Simulation summary

hexagonal Zr5Ge3 (P63/mcm) by PET-OMATPES (a learned potential that was trained on r2SCAN), at its own relaxed structure and not DFT's → ΔE_f -0.87 eV atom⁻¹
monoclinic sodium trihydrogen selenite (NaH3Se2O6) (P21/c) by revPBE (remark: it relaxed far from the starting structure) → lattice parameter along the a axis 6.068 Å, b 5.646 Å, unit-cell edge length c 11.899 Å, unit-cell angle β 116.61 °
chalcopyrite copper gallium telluride (I-42d) by DFT-PBEsol → lattice parameter along the a axis 5.984 Å, unit-cell edge length c 11.953 Å; vs lab value: a = 6.013, c = 11.93 Å (chalcopyrite, 298 K)
monoclinic chromium(II) fluoride (CrF2) (P21/c) by rev-vdW-DF2 → V/N 13.2 Å³ per atom; vs lab value: volume 12.96 Å³/atom (diffraction)
Cs2AgSbCl6 double perovskite (Fm-3m) by optB88-vdW → calculated direct gap E_g^dir 2.36 eV
orthorhombic tungsten ditelluride (WTe2) (Pmn21) by BLYP (remark: it relaxed far from the starting structure) → lattice parameter along the a axis 3.625 Å, b 6.436 Å, unit-cell edge length c 28.847 Å; vs lab value: a = 6.282, b = 3.496 Å (orthorhombic Td, (literature setting, quoted experimental lattice constant, on the paper's own axes)
trigonal bismuth telluroiodide (BiTeI) (P3m1) by revPBE (remark: it relaxed far from the starting structure) → ΔE_f -0.40 eV atom⁻¹; vs lab value: formation enthalpy -82.58 kJ/mol (298 K, EMF data of Aliev and Babanly 2008)
tetragonal manganese germanium diphosphide (MnGeP2) (I-42d) by rVV10 → lattice parameter along the a axis 5.558 Å, unit-cell edge length c 10.659 Å
NaCl-type lanthanum monosulfide by vdW-DF-cx (remark: the same as without the splitting, since it is a metal in vdW-DF-cx) → highest vibrational frequency at Γ including longitudinal-transverse optical splitting 270 cm⁻¹
filled skutterudite CeFe4P12 (Im-3) by PBE+D3 → V/N 13.4 Å³ per atom
NaCl-type lithium iodide by r2SCAN+D3 → ΔE_f -1.38 eV atom⁻¹; vs lab value: formation enthalpy -1.401 eV/atom (cubic, 298 K)
scheelite-type strontium molybdate (I41/a) by revTPSS (remark: without LO-TO splitting) → highest phonon wavenumber at q = 0 (without LO–TO splitting) 877 cm⁻¹; vs lab value: highest zone-centre phonon 888 cm⁻¹ (spontaneous Raman)
natrotantite (Na2Ta4O11), r²SCAN-relaxed geometry by evGW0 → calculated direct gap E_g^dir 5.74 eV; vs lab value: smallest direct gap 4.5 eV (powder, UV-vis diffuse reflectance)
antifluorite magnesium germanide by r2SCAN+rVV10 → elastic constant C33 126 GPa, elastic constant C44 49.3 GPa, elastic constant C66 49.3 GPa; vs lab value: C44 46.5 GPa (sound velocities)
C15 LuFe2 (Fd-3m) by DFT-r2SCAN → V/N 15.7 Å³ per atom
Ti3SiC2 (P63/mmc) by r2SCAN+D4 → incompressibility 197 GPa; vs lab value: bulk modulus 206 GPa (diamond-anvil cell XRD)